Q: What does r2SCAN+rVV10 give for cadmium hafnate (R-3)?
A: The V/N is 13.0 Å3/atom.

Q: What does Stillinger-Weber (force field) give for hexagonal cadmium telluride?
A: The V/N is 34.4 Å3/atom.
In the lab, CdTe (F-43m) shows a volume of 34.01 Å³/atom (diffraction).

Q: What does PET-OMat-S (machine-learned potential) give for Nb2TiSb (Ama2)?
A: The V/N is 18.5 Å3/atom.

Task: estimate the PBEsol result for Ga3PSb2 (Pmm2).
Answer: V/N 25.5 Å3/atom